Benchmark for scheelite-type NdNbO4

Volume
- calculated, PET-OMat-S (machine-learned potential): 13.93 Å³/atom
- calculated, GGA-PBEsol: 12.96 Å³/atom
- lab: 13.63 Å³/atom (diffraction)

Lattice constant c
- calculated, GGA-PBEsol: 11.15 Å
- lab: 11.476 Å (diffraction)

Lattice constant a
- calculated, GGA-PBEsol: 5.282 Å
- lab: 5.34 Å (diffraction)